Calculated properties

Calculations on ZrVN2 in Imm2, no. 44 with PET-OMat-S (machine-learned potential) yield a formation energy per atom of -1.21 eV atom⁻¹. Calculations on ordered Mg0.75Zn0.25S in Pm-3m, no. 221 ((001) biaxial strain, ε∥ = -2.25%, ε⊥ = 0) with PET-OMAD-S+D3(BJ) (machine-learned potential) yield a min. optical phonon freq. at Γ (imag. as negative) of 63.75 cm⁻¹. Calculations on Ag2CuAl in I-4m2 with PBEsol yield a formation energy per atom of -0.08 eV atom⁻¹. With r2SCAN, we obtain for NbW2MoSi8 in Cmmm (+3% biaxial strain in the (100) plane) (remark: doubtful) a strain energy of 39.17 meV atom⁻¹. With PBE, we obtain for a free-standing 2D crystal of ordered WSe0.5Te1.5 (uniaxially strained in-plane by +3%, normal to a shortest lattice vector, remaining dimensions unchanged) a calculated smallest valence-to-conduction band gap at the same k-point of 1.011 eV. With PBE, we obtain for LaPt3B in P6/mmm (+1.6% biaxial strain in the (0001) plane, other dimensions held) a density of states within about 0.2 eV of the Fermi energy of 0.434 states/eV per atom, a strain energy of 10.97 meV atom⁻¹ and a mean biaxial stress (tension positive) of 5.721 GPa. Calculations on ordered In0.8Al0.2P in Imm2, no. 44 (-2.4% (100) biaxial strain) with rVV10 yield an electron effective mass m* of 0.08 m_0. Calculations on Pt3Mg3Sn2 in Pmm2 with PBE yield a formation energy per atom of -0.51 eV atom⁻¹. Calculations on Ga2AlP3 in P3m1, no. 156 with HSE06@PBE yield a calculated smallest valence-to-conduction band gap at the same k-point of 2.232 eV. Calculations on WCrO6 in P4cc, no. 103 (under an applied pressure of 2.5 GPa) with PBEsol yield a lattice constant a of 4.932 Å, a lattice parameter c of 7.896 Å, a volumetric mass density of 5.737 g/cm3 and a nearest-neighbor distance averaged over all atoms of 1.729 Å. Calculations on ordered Ga0.875Al0.125Sb in Pmm2, no. 25 (-1.6% (001) biaxial strain) with PBEsol yield a calculated smallest valence-to-conduction band gap at the same k-point of 0.170 eV. Calculations on InAl4PN6 in P3m1 with PBEsol (remark: doubtful: it includes the strain energy of another functional's geometry) yield a formation energy per atom of -0.81 eV atom⁻¹. Calculations on SrBi2O6 in P-31m (-1.5% uniaxial strain along [0001]) with MACE-MPA-0 (machine-learned potential) yield an average volume per atom of 16.6 Å³/atom. In experiments on unstrained SrBi2O6 (P-31m), the volume is 15.77 Å³/atom (diffraction). With PBEsol0, we obtain for MoSeTe in P6_3mc, no. 186 (-0.8% (0001) biaxial strain) a calculated bandgap energy of 1.68 eV. With PBEsol, we obtain for ordered W0.5Mo0.5O2 in Cmmm, no. 65 a density of states within about 0.2 eV of the Fermi energy of 0.289 states/eV per atom. Calculations on a sheet of WHfTe4 with HSE06 (remark: doubtful: the step to a band edge, which was taken from another method's bands, may not hold here) yield an ionisation energy of 5.46 eV. Calculations on Co2Ir2NiCu3 in P1, no. 1 (+1.6% (001) biaxial strain) with AM05 yield a density of states within about 0.4 eV of the Fermi energy of 1.168 states/eV per atom, a degree of spin polarisation around EF of -38.18 % and a largest atomic spin magnetic moment of 1.809 Bohr magnetons. With PET-OMat-S (machine-learned potential), we obtain for Rb2GeS3 in C2/m, no. 12 (+3% (001) biaxial strain) a strain energy of 4.558 meV atom⁻¹ and a mean biaxial stress (tension positive) of 0.696 GPa. With SCAN, we obtain for Cs2AgGaCl6 in P-3m1, no. 164 (under uniaxial strain of +0.8% in the [0001] direction) an electron effective mass m* of 0.78 m_0. With PBE, we obtain for ordered ZnS0.4Se0.4Te0.2 in I-4m2, no. 119 a lattice constant a of 4.050 Å, a lattice parameter c of 28.38 Å, a volumetric mass density of 4.828 g/cm3 and a nearest-neighbor distance averaged over all atoms of 2.453 Å. Calculations on SrTl in Pm-3m, no. 221 (+1.2% (001) biaxial strain) with PBEsol (remark: without LO-TO splitting) yield a highest optical phonon frequency at Γ of 90 cm⁻¹. Calculations on Ni3GeSi2 in Pm, no. 6 (under uniaxial strain of +2% in the [001] direction) with r2SCAN yield a lattice constant a of 5.743 Å, a length of lattice vector b of 3.056 Å, a lattice parameter c of 8.149 Å, a volumetric mass density of 7.080 g/cm3, a nearest-neighbor distance averaged over all atoms of 2.332 Å and a minimum first-shell coordination distance d_min of Ni of 2.305 Å. Calculations on Cs6OCl4 in R-3c (+1.6% uniaxial strain along [11-20]) with PBEsol yield an average volume per atom of 37.6 Å³/atom. Experimentally, unstrained Cs6OCl4 (R-3c) has a volume of 38.18 Å³/atom (diffraction). Calculations on ordered InAs0.5Sb0.5 in Pmn2_1, no. 31 with LDA yield a calculated bandgap energy of 0.00 eV. When InAs0.5Sb0.5 (alloy, zinc blende, F-43m) is measured, the band gap is 0.11 eV (film, 5 K, magneto-infrared transmission).